DFT results

## Y2Ni2Si in Immm, no. 71
r2SCAN meta-GGA results
average volume per atom: 17.8 Å^3/atom

## ZrNb2WS8 in P3m1, no. 156
optPBE-vdW results
heat of formation: -1.18 eV per atom

## Ga2SbSe in P4/mmm
HSE06 hybrid DFT results
average volume per atom: 22.1 Å^3/atom

## Cu3AsSe4 in I-42m, no. 121
rev-vdW-DF2 results
DOS within ~0.4 eV of E_F: 0.384 states/eV per atom

## SnCu in R-3m
GAM results
remark: doubtful: it relaxed to a cell whose proportions differ from the given one's by over 8%
DOS within ~0.2 eV of E_F: 0.323 states/eV per atom
average Fermi velocity: 13.17 10⁵ m/s
ΔE (vs. P63/mmc phase): -51.97 meV per atom

## wurtzite GaP in P63mc
SCAN0 results
computed bandgap energy: 3.02 eV
expt.: GaP (P63mc): band gap 2.19 eV (nanostructure, film, 10 K, photoluminescence excitation)

## NbNi2Cu in P4/mmm, no. 123
PET-OMat-S (machine-learned potential) results
second-order elastic constant C11: 256.6 GPa
second-order elastic constant C12: 80.59 GPa
second-order elastic constant C13: 174.0 GPa
second-order elastic constant C33: 192.6 GPa
second-order elastic constant C44: 82.23 GPa

## CuCd2InS4 in I-42m, no. 121
r2SCAN meta-GGA results
hole conductivity effective mass (directional harmonic mean): 0.393 m_0

## cubic perovskite CsHgF3
GLLB-SC results
remark: doubtful
hole conductivity effective mass (directional harmonic mean): 0.686 m_0

## sodium peroxide in P-6m2, no. 187
AFQMC results
cohesive energy: 3.148 eV per atom

## KCaSb in P4/nmm, no. 129
HSE06 hybrid DFT results
average volume per atom: 39.4 Å^3/atom

## TiZnBi in I4/mmm, no. 139, applied [110]–[001] shear of +1.8%
OFR2 results
DOS within ~0.2 eV of E_F: 0.616 states/eV per atom

## Mg4IrAgSn2 in P-6m2
HSE06 hybrid DFT results
DOS within ~0.2 eV of E_F: 0.195 states/eV per atom

## IrPt2Al2 in C2/m, no. 12
r2SCAN meta-GGA results
average volume per atom: 15.1 Å^3/atom

## PbGe2F6 in C2/m, no. 12
r2SCAN meta-GGA results
hole conductivity effective mass (directional harmonic mean): 1.424 m_0

## RbCsZn2As2 in P-3m1
DFT-LDA results
average volume per atom: 27.7 Å^3/atom

## zirconium molybdate in C2/m, no. 12
r2SCAN+D3(BJ) results
computed min. direct gap: 3.513 eV

## Mo4MgGeC2 in P-6m2, no. 187
r2SCAN+SOC results
DOS within ~0.2 eV of E_F: 0.473 states/eV per atom

## CdHgZn2Te4 in P-42m, no. 111
SG4 results
computed bandgap energy: 0.47 eV

## Sc8Te7S5 in C2, no. 5
BEEF-vdW results
remark: doubtful: it includes the strain energy of another functional's geometry
heat of formation: -1.49 eV per atom

## SrMg2As2 in P-3m1
PET-MAD-S 1.6 (machine-learned potential) results
orientation-averaged phonon thermal conductivity at 300 K: 7.179 W m⁻¹ K⁻¹
basal-plane (⊥ c) lattice thermal conductivity at T = 300 K: 7.418 W m⁻¹ K⁻¹
c-axis component of the lattice thermal conductivity tensor at 300 K: 6.702 W m⁻¹ K⁻¹
isotopically pure lattice thermal conductivity κ_pure at 300 K, averaged over x, y and z: 7.252 W m⁻¹ K⁻¹

## LaIr in R-3m
r2SCAN meta-GGA results
lowest zone-center optical phonon frequency (negative if imaginary): 55.70 1/cm

## KTlSn2Br6 in R3, no. 146
MACE-MPA-0 (machine-learned potential) results
lowest zone-center optical phonon frequency (negative if imaginary): 30.75 1/cm

## ZrNbCN in P21/m, no. 11
PET-OMat-S (machine-learned potential) results
average volume per atom: 11.9 Å^3/atom